Computed values

formula & space group & case & lab value & functional & result \\
\hline
Ba2S3 & I41md & - & - & r²SCAN+rVV10 & volume 28.5 Å³/atom \\
Al1 Ba24 O36 Sr11 & Pm & - & - & r²SCAN0 & computed band gap 1.89 eV \\
CuAs & P63/mmc & - & - & r2SCAN meta-GGA & bulk modulus 114 GPa \\
Mg4CoIn7Sn4As16 & I-4 & - & - & r²SCAN+rVV10 & density 5.04 g/cm³; energy above competing phases 58 meV/atom; cohesive energy 3.25 eV/atom; states at Fermi level 0.14 per eV per atom \\
BaIn2F8 & C2/m & (100) surface & - & r2SCAN meta-GGA & ionization energy 9.13 eV \\
zincblende aluminum antimonide & - & - & shear modulus = 33 GPa (polycrystal, 298 K), Young's modulus = 83 GPa (polycrystal, 298 K) & r2SCAN meta-GGA & shear modulus 33 GPa; Young's modulus 82 GPa \\
ilmenite-type sodium niobium oxide & R-3 & - & NaNbO3 (Pbcm): smallest direct gap = 4.45 eV (295 K, spectroscopic ellipsometry) & HSE06 hybrid DFT & computed least direct gap 5.67 eV \\
Cs1 Fe1 O4 Si1 & Pna2₁ & - & - & r²SCAN+U & net magnetic moment 0.00 μB/atom \\
Au32 O1 & Pm-3m & without spin polarization & - & r2SCAN meta-GGA & density 18.26 g/cm³; cohesive energy 3.36 eV/atom; states at Fermi level 0.251 per eV per atom \\
barium metasilicate & P2₁/c & - & BaSiO3 (P212121): formation enthalpy = -1623.6 kJ/mol (298 K) & r²SCAN+rVV10 & formation energy -3.27 eV/atom \\
I-copper tungsten sulfide & I-42m & - & band gap = 2.1 eV (powder, diffuse reflectance) & HSE06 hybrid DFT & computed least direct gap 2.69 eV; computed band gap with spin-orbit coupling 2.32 eV \\
beta-zinc diphosphide & - & - & bulk modulus = 64.5 GPa (single crystal, ultrasonic velocities) & r2SCAN meta-GGA & bulk modulus 76 GPa \\